Crystal & Symmetry & Theory & Birefringence & Real part of the refractive index & observed \\
\hline
calcium titanium oxide (CaTiO$_3$) & R3c, No. 161 & r2SCAN, of the electrons alone, at long wavelengths & 0.088 & 2.286 & CaTiO3 (perovskite, Pnma): size of the birefringence = 0.017 (at 589 nm), refractive index = 2.38 (at 589 nm, mean index) \\
HgSi$_2$O$_5$ & P2$_1$/c, No. 14 & r2SCANh, of the electrons alone, at long wavelengths & 0.139 & 1.632 & - \\
Al$_{11}$O$_{15}$N & P1, No. 1 & r2SCANh, of the electrons alone, at long wavelengths & 0.012 & 1.735 & - \\
K2NaSbSeS3 & Cmc21 & r2SCAN, of the electrons alone, at long wavelengths & 0.060 & 2.035 & - \\
sodium trioxovanadate(V) (NaVO$_3$) & Amm2, No. 38 & r2SCAN+U, of the electrons alone, at long wavelengths & 0.515 & 2.209 & NaVO3 (β, metamunirite, Pnma): refractive index = 1.78 (at 589 nm, least principal value) \\
pyrite-type MgTe2 & Pa-3 & HSEsol, of the electrons alone, at long wavelengths & 0.000 & 2.927 & - \\
ordered ZnZr$_{0.875}$Ti$_{0.125}$N$_2$ & Pm, No. 6 & r2SCAN, of the electrons alone, at long wavelengths & 0.105 & 2.598 & - \\
thallium indium diselenide (TlInSe$_2$) & R$\bar{3}$m, No. 166 & r2SCAN, of the electrons alone, at long wavelengths & 0.471 & 3.285 & TlInSe2 (I4/mcm): refractive index = 2.99 (at 1150 nm, in the basal plane, Sellmeier fit to earlier ellipsometry data) \\